Task: estimate the r²SCAN result for AlTa2O6 (space group #14).
Answer: E_form -3.07 eV atom⁻¹

Task: estimate the r2SCAN+rVV10 result for the (012) surface of BiSb2Se4 (space group Cmcm).
Answer: surface formation energy 0.27 J/m²

Task: estimate the r2SCAN's bands fitted to HSE06's (with spin-orbit coupling) result for AgZn2InTe4 (space group #82) (temperature: 900, bands: hse06, carriers: electrons, doping: 19).
Answer: HSE06+SOC band gap of the bands used 1.04 eV

Experiment gives AlAs (F-43m) a volume of 22.67 Å³/atom (diffraction).
Task: estimate the HSEsol result for cubic AlAs.
Answer: cell volume per atom 22.6 Å3/atom

Task: estimate the r²SCAN result for YB2C2 (space group #127).
Answer: electrical resistivity of a square nanowire 8 nm wide at 300 K (r2SCAN, with any SOC correction) 34.7 uOhm cm, τ_Drude(300 K) 10.6 fs, Ziman resistivity ρe-ph at T = 77 K (r²SCAN plus SOC correction, if any) 1.11 uOhm cm, r2SCAN plasma frequency 5.22 eV, temperature coefficient of the phonon-limited resistivity at 300 K (r2SCAN, with any spin-orbit correction) 0.482 % per K and maximum-to-minimum directional resistivity ratio from r2SCAN with any spin-orbit coupling correction 1.03

Task: estimate the r2SCAN+rVV10, without spin-orbit coupling, averaged at 300 K, over all directions result for Ba2In2Se5 (space group Pbca).
Answer: ⟨mh*⟩ 0.99 mₑ

Task: estimate the r2SCAN+rVV10 result for the (010) face of PbSe (space group #63).
Answer: surface formation energy 0.25 J/m²

Task: estimate the r²SCAN result for NaTl3 (space group #139).
Answer: mass density 9.39 g/cm³, formation energy ΔEcp relative to the most competing phases 2 meV per atom, cohesive energy 1.93 eV atom⁻¹ and electronic density of states at the Fermi level N(EF) 0.50 per eV per atom

Task: estimate the r2SCAN+rVV10 result for Sc3Ni4Si4 (space group #71).
Answer: E_form -0.88 eV atom⁻¹

Q: What does HSE06 give for NaNb3O8 (space group P21/c)?
A: The calculated smallest direct band-gap energy Eg,dir is 4.63 eV.

Q: What does rev-vdW-DF2 give for LaOI (space group P4/nmm)?
A: The total magnetic moment per atom is 0.00 μ_B/atom.

Q: What does Boltzmann equation in r2SCAN+rVV10 give for Bi3InS6 (space group #160)?
A: The coherence fraction κC/(κP + κC) at 300 K from r2SCAN BTE calculations is 17.55 %, the r2SCAN+vdW average phonon linewidth-to-frequency ratio at 300 K is 5.8 % and the isotropic average of the lattice thermal conductivity tensor at 300 K (Boltzmann transport, r2SCAN meta-GGA) is 1.46 W/m·K.

Task: estimate the r2SCAN+rVV10 result for the (103) face of GaCrSe3 (space group #62).
Answer: surface formation energy 0.57 J/m²

Task: estimate the r2SCAN+rVV10 result for CrVO4-type InPO4 (space group Cmcm).
Answer: total magnetic moment per atom 0.00 μ_B/atom

Q: What does r²SCAN give for LuBiO3 (space group #161)?
A: The B0 is 59 GPa.

Q: What does r2SCAN+rVV10 give for ThZrSb (space group I4/mmm)?
A: The cell volume per atom is 26.9 Å3/atom.

Q: What does r2SCAN+rVV10 give for Th5SbTe4 (space group #123)?
A: The E_form is -1.23 eV atom⁻¹.

Q: What does r2SCANh give for Sr2Ti6O11N2 (space group #12)?
A: The calculated smallest direct band-gap energy Eg,dir is 2.80 eV, the calculated SOC-corrected band gap is 2.75 eV, the mass density is 4.29 g/cm³ and the formation energy ΔEcp relative to the most competing phases is 37 meV per atom.

Task: estimate the Boltzmann equation in PBEsol result for MgHg2Se2S (space group Cmc21) (temperature: 300).
Answer: PBEsol-BTE ⟨κ_lat⟩ at 300 K 0.70 W/m·K, phonon thermal conductivity κph in the direction where it is lowest, from the Boltzmann equation with the PBEsol functional at 300 K 0.62 W/m·K, ratio of κph in the most conductive direction to that in the least conductive (300 K, Boltzmann equation, PBEsol) 1.41, average fractional linewidth Γ/ω at T = 300 K from the phonon BTE with PBEsol force constants 5.06 % and relative contribution of phonon coherences to the lattice thermal conductivity at 300 K (BTE, PBEsol) 13.99 %

Q: What does r²SCAN give for Ti4TaC4 (space group #12)?
A: The mass density is 6.74 g/cm³, the formation energy ΔEcp relative to the most competing phases is 0 meV per atom, the cohesive energy is 7.30 eV atom⁻¹ and the electronic density of states at the Fermi level N(EF) is 0.31 per eV per atom.

Task: estimate the r2SCAN with independent particles and HSE06's gap, at long wavelengths result for Cu2GaBS4 (space group #82) (gap: HSE06, wavelength: 589, thickness: 500).
Answer: long-wavelength refractive index (IPA) 2.61 and zero-frequency birefringence at the independent-particle level 0.013

Q: What does HSE06 give for LaTeCl (space group #62)?
A: The calculated Eg is 1.51 eV.

Task: estimate the the Bethe-Salpeter equation (on r2SCAN's bands, from G0W0's gap) result for cubic SrTiO3.
Answer: calculated first bright exciton energy (based on the G0W0 gap) 3.81 eV

Q: What does an index that was given by hand give for Mg2Sn2AsP3 (space group #5) (gap: HSE06, wavelength: 365, pitch: 164, height: 292) (remark: with an index that was given by hand)?
A: The metalens zone efficiency at 365 nm is 13.2 %, the film n at 365 nm is 3.50 and the film k at 365 nm is 0.70.

Q: What does r²SCAN give for Hf4NbGe4 (space group #62)?
A: The cell volume per atom is 18.1 Å3/atom.

Task: estimate the r²SCAN result for MgZrRh (space group #129).
Answer: B0 91 GPa

Task: estimate the r2SCANh result for BaPd2S4 (space group P21/m).
Answer: static relative permittivity 13.2

Task: estimate the HSEsol result for SrSn3S4 (space group #6).
Answer: total magnetic moment per atom 0.00 μ_B/atom

Q: What does r2SCAN+rVV10 give for La3InTe6 (space group P21212) (remark: without LO-TO splitting)?
A: The highest optical phonon frequency at Γ is 200 cm^-1.

Q: What does HSE06 give for melilite-type La2Be2GeO7?
A: The calculated smallest direct band-gap energy Eg,dir is 5.95 eV.

Q: What does r²SCAN give for NbMoGaC (space group #186)?
A: The calculated Eg is 0.00 eV.

Q: What does r²SCAN give for Rb2BaO2 (space group #14)?
A: The cell volume per atom is 25.9 Å3/atom.